DFT results

Within PBE, the (11-20) surface of AgAuI2 (space group R3m) (film thickness 6.8 Å) (remark: doubtful: the cells may differ in a second way, such as a distortion that only some of them made, so their differences needn't come from the stated change) is found to have an electron affinity of 3.8 eV.

The (10-10) surface of wurtzite AlP (space group P63mc) (10.0 Å film) was studied in LDA, where its electron affinity equals 4.1 eV.

A sheet of GaS was studied in PBEsol, where its electron affinity equals 3.9 eV.

Within r²SCAN, the (010) surface of β-V2Mn2O7 (space group C2/m) (film thickness 4.3 Å) is found to have an electron affinity of 4.0 eV. Measurements on V2Mn2O7 (phase not stated) find an electron affinity of 3.9 eV (intrinsically n-doped film, UPS and optical gap).

The (100) surface of TaAlO4 (space group I-4m2) (film thickness 3.8 Å) was studied in LDA, where its electron affinity equals 3.8 eV.

Within LDA, a sheet of CaH4CdO4 (space group P2/m) (3 layers) is found to have an electron affinity of 2.2 eV.

The (111) surface of cubic Ag2O (space group Pn-3m) (film thickness 5.6 Å) was studied in PBE, where its electron affinity equals 4.7 eV.

The (100) surface of Bi2O2S (space group I4/mmm) (3.8 Å film) was studied in LDA, where its electron affinity equals 3.8 eV.

The (11-20) surface of Si2GeSn (space group P3m1) (H-capped slab of thickness 4.1 Å) was studied in PW91, where its electron affinity equals 3.0 eV.

A sheet of 2H-WTe2 (space group P63/mmc) (3 layers) was studied in PBE0@PBE, where its electron affinity equals 3.2 eV.

Within PBE+D3(BJ), the (110) surface of zinc-blende InP (space group F-43m) (film thickness 10.5 Å) is found to have an electron affinity of 4.1 eV. As measured, the (110) surface of InP (F-43m) has an electron affinity of 4.4 eV ((110) face, derived from the photoelectric threshold).

The (001) surface of Y2O3 (space group P-42_1c) (film thickness 8.8 Å) was studied in PBEsol, where its electron affinity equals 1.7 eV. As measured, Y2O3 (Ia-3) has an electron affinity of 1.84 eV.